Task: estimate the DFT-r2SCAN result for a Se atom occupying a Si lattice site (site 2 of 2) in 4H-CSi (space group P6_3mc) (1 in 16).
Answer: lattice parameter a 3.094 Å, c-axis lattice parameter 10.25 Å, mean dopant–neighbour distance over the 4 closest atoms 2.118 Å and change in average atomic volume 2.914 %

Q: What does DFT-r2SCAN give for monoclinic Mg3O7Zn4 (space group C2)?
A: The lattice parameter a is 10.14 Å, the b-axis length is 4.562 Å and the c-axis lattice parameter is 7.226 Å.

Q: What does r2SCAN+rVV10 give for monoclinic SSe7TaW3 (space group Cm)?
A: The lattice parameter a is 26.55 Å, the b-axis length is 3.319 Å and the c-axis lattice parameter is 5.760 Å.

Q: What does DFT-r2SCAN give for a Zr atom occupying an Y lattice site (next to 2 Au and 4 Se) in tetragonal AuSe4Y5 (space group I4/m) (1 in 20)?
A: The lattice parameter a is 9.149 Å, the c-axis lattice parameter is 5.805 Å, the mean dopant–neighbour distance over the 6 closest atoms is 2.836 Å and the change in average atomic volume is -0.929 %.

Q: What does r2SCAN+rVV10 give for rhombohedral BiGeScTe4 (space group R3m)?
A: The lattice parameter a is 4.240 Å, the c-axis lattice parameter is 41.34 Å, the ρ_calc is 6.478 g/cm³, the mean NN distance is 2.951 Å and the average interlayer spacing is 13.78 Å.

Q: What does DFT-r2SCAN give for Sr substituting for La (15-fold site) in La3Cu (space group Pnma) (1 in 24)?
A: The lattice parameter a is 7.192 Å, the b-axis length is 10.48 Å, the c-axis lattice parameter is 6.740 Å, the mean dopant–neighbour distance over the 2 closest atoms is 3.122 Å and the change in average atomic volume is 0.777 %.

Q: What does DFT-r2SCAN give for tetragonal Ag2La3Zn (space group P4/mmm)?
A: The lattice parameter a is 3.796 Å, the c-axis lattice parameter is 11.36 Å, the ρ_calc is 7.080 g/cm³, the mean NN distance is 3.269 Å and the minimum nearest-neighbour distance is 3.233 Å.

Q: What does DFT-PBEsol give for a Ni atom occupying a Co lattice site (next to 6 Fe and 2 Mn) in monoclinic Co6Fe5Mn (space group C2/m) (1 in 12)?
A: The lattice parameter a is 6.873 Å, the b-axis length is 11.92 Å, the c-axis lattice parameter is 3.968 Å, the mean dopant–neighbour distance over the 8 closest atoms is 2.445 Å and the change in average atomic volume is 0.043 %.

Task: estimate the DFT-r2SCAN result for Li substituting for Cu in La2Pd3CuAl4 (space group P-4m2) (1 in 4).
Answer: lattice parameter a 4.423 Å, c-axis lattice parameter 10.05 Å, mean dopant–neighbour distance over the 4 closest atoms 2.693 Å and change in average atomic volume 0.650 %

Q: What does DFT-r2SCAN give for a Sn atom occupying a Ti lattice site in rhombohedral Ag3S8Ti3 (space group R-3m) (1 in 6)?
A: The lattice parameter a is 7.241 Å, the c-axis lattice parameter is 18.90 Å, the mean dopant–neighbour distance over the 6 closest atoms is 2.573 Å and the change in average atomic volume is 2.304 %.

Q: What does DFT-r2SCAN give for a Bi atom occupying a Hf lattice site (site 1 of 2) in hexagonal Hf3N4Zr (space group P6_3/mmc) (5.56% Bi)?
A: The lattice parameter a is 3.192 Å, the c-axis lattice parameter is 21.61 Å, the mean dopant–neighbour distance over the 6 closest atoms is 2.499 Å and the change in average atomic volume is 2.196 %.

Q: What does DFT-r2SCAN give for MoMnCo6 (space group Amm2) (remark: doubtful: the cells may be in different spin or electronic states, so their differences needn't come from the stated change)?
A: The lattice parameter a is 4.153 Å, the b-axis length is 5.032 Å, the c-axis lattice parameter is 8.713 Å, the ρ_calc is 9.200 g/cm³ and the mean NN distance is 2.483 Å.

Task: estimate the DFT-r2SCAN result for a Cl atom occupying a N lattice site (site 1 of 2) in tetragonal CHf4N2 (space group I-4m2) (1 in 10).
Answer: lattice parameter a 4.574 Å, c-axis lattice parameter 9.254 Å, mean dopant–neighbour distance over the 6 closest atoms 2.488 Å and change in average atomic volume 2.705 %

Task: estimate the DFT-r2SCAN result for a Mn atom occupying a Ru lattice site in monoclinic Al4Co2NiRu (space group C2) (1 in 4).
Answer: lattice parameter a 5.767 Å, b-axis length 11.44 Å and c-axis lattice parameter 2.915 Å

Task: estimate the DFT-r2SCAN result for cubic GaNi4Zr (space group F-43m).
Answer: lattice parameter a 6.731 Å

Task: estimate the DFT-r2SCAN result for a Ca atom occupying a Pd lattice site (site 2 of 3) in tetragonal PdSe (space group P4_2/m) (1 in 16).
Answer: lattice parameter a 6.863 Å, c-axis lattice parameter 6.973 Å, mean dopant–neighbour distance over the 4 closest atoms 2.808 Å and change in average atomic volume 2.373 %

Q: What does DFT-r2SCAN give for an Ag atom occupying an In lattice site in orthorhombic Bi5InLa2 (space group Cmmm) (1 in 4)?
A: The lattice parameter a is 9.454 Å, the b-axis length is 10.15 Å, the c-axis lattice parameter is 5.101 Å, the mean dopant–neighbour distance over the 12 closest atoms is 3.460 Å and the change in average atomic volume is -0.722 %.

When Co2Si2Y (I4/mmm) is measured, a = 3.888, c = 9.734 Å (powder, X-ray diffraction).
Q: What does DFT-r2SCAN give for tetragonal Co2Si2Y (space group I4/mmm)?
A: The lattice parameter a is 3.853 Å, the c-axis lattice parameter is 9.718 Å, the ρ_calc is 6.052 g/cm³, the mean NN distance is 2.404 Å and the minimum nearest-neighbour distance is 2.254 Å.

Task: estimate the DFT-r2SCAN result for an As atom occupying a N lattice site (next to 1 Ge and 3 Si) in rhombohedral Ge2N8Si3Sn (space group R-3m) (1 in 16).
Answer: lattice parameter a 5.792 Å, c-axis lattice parameter 14.71 Å, mean dopant–neighbour distance over the 4 closest atoms 2.254 Å and change in average atomic volume 6.143 %

Task: estimate the DFT-r2SCAN result for an Al atom occupying a Ge lattice site in tetragonal GeO8TiZr2 (space group I-4) (1 in 4).
Answer: lattice parameter a 4.924 Å, c-axis lattice parameter 10.50 Å, mean dopant–neighbour distance over the 4 closest atoms 1.791 Å and change in average atomic volume -0.058 %

Task: estimate the DFT-r2SCAN result for tetragonal Ag2BaInMg (space group I-4m2).
Answer: lattice parameter a 4.573 Å and c-axis lattice parameter 12.72 Å

Q: What does DFT-r2SCAN give for a Ga atom occupying a Zn lattice site in tetragonal MoTa2Zn (space group P4/mmm) (1 in 8)?
A: The lattice parameter a is 3.278 Å, the c-axis lattice parameter is 6.082 Å, the mean dopant–neighbour distance over the 14 closest atoms is 2.969 Å and the change in average atomic volume is 0.140 %.

Q: What does r2SCAN+D3(BJ) give for an I atom occupying a S lattice site (site 1 of 3) in trigonal Hf5S3Se7 (space group P3m1) (1 in 9)?
A: The lattice parameter a is 3.711 Å, the c-axis lattice parameter is 30.90 Å, the mean dopant–neighbour distance over the 3 closest atoms is 2.984 Å and the change in average atomic volume is 1.609 %.

Measurements on Ge (phase not stated) find a density of 5.33 g/cm³ (77 K).
Q: What does DFT-r2SCAN give for tetragonal Ge (space group I4/mmm)?
A: The lattice parameter a is 3.454 Å, the c-axis lattice parameter is 3.116 Å, the ρ_calc is 6.490 g/cm³, the mean NN distance is 2.897 Å and the avg. distance from Ge to its 14 NNs is 3.087 Å.

Q: What does DFT-r2SCAN give for tetragonal CuNi2 (space group I4_1/amd)?
A: The lattice parameter a is 3.503 Å, the c-axis lattice parameter is 21.08 Å, the ρ_calc is 9.290 g/cm³, the mean NN distance is 2.462 Å and the minimum nearest-neighbour distance is 2.456 Å.

Experiment gives ClLi6O5P (F-43m) a = 8.223 Å (X-ray diffraction).
Task: estimate the DFT-r2SCAN result for cubic ClLi6O5P (space group F-43m).
Answer: lattice parameter a 8.207 Å

Task: estimate the DFT-r2SCAN result for trigonal Cd3STe2 (space group P3m1).
Answer: lattice parameter a 4.476 Å and c-axis lattice parameter 21.99 Å

Task: estimate the DFT-r2SCAN result for a Ta atom occupying a Mo lattice site (site 2 of 3) in orthorhombic Mo2PtW (space group Amm2) (1 in 16).
Answer: lattice parameter a 3.999 Å, b-axis length 7.875 Å, c-axis lattice parameter 7.916 Å, mean dopant–neighbour distance over the 12 closest atoms 2.837 Å and change in average atomic volume 0.473 %

Q: What does DFT-r2SCAN give for a K atom occupying a Ba lattice site (site 1 of 2) in rhombohedral Ba2CuPt (space group R3m) (1 in 14)?
A: The lattice parameter a is 4.484 Å, the c-axis lattice parameter is 25.42 Å, the mean dopant–neighbour distance over the 6 closest atoms is 3.409 Å and the change in average atomic volume is -0.130 %.

Q: What does DFT-r2SCAN give for a Sr atom occupying a vanadium lattice site in L12 Pt3V (1 in 8)?
A: The lattice parameter a is 3.931 Å, the mean dopant–neighbour distance over the 12 closest atoms is 2.896 Å and the change in average atomic volume is 2.549 %.

Q: What does DFT-r2SCAN give for a Ca atom occupying a Sn lattice site in Cu3Au-type Ni3Sn (1 in 8)?
A: The lattice parameter a is 3.701 Å, the mean dopant–neighbour distance over the 12 closest atoms is 2.679 Å and the change in average atomic volume is 1.061 %.

Q: What does DFT-r2SCAN give for a Ge atom occupying a Si lattice site in hexagonal Al6CoSi2 (space group P-62m) (16.7% Ge)?
A: The lattice parameter a is 6.557 Å, the c-axis lattice parameter is 3.677 Å, the mean dopant–neighbour distance over the 9 closest atoms is 2.719 Å and the change in average atomic volume is 0.643 %.